compound	symmetry	functional	cell volume per atom [Å³ per atom]	measured
ScMn6Ge6	P6/mmm	DFT (PBE)	14	volume = 14.33 Å³/atom (diffraction)
Ba2Eu2P2O	I4/mmm	r2SCAN+rVV10	27	-
titanium(III) oxyfluoride	Pna21	r2SCAN+U	11	-
aluminum phosphate	I-4	DFT (r2SCAN)	15	volume = 12.94 Å³/atom (diffraction)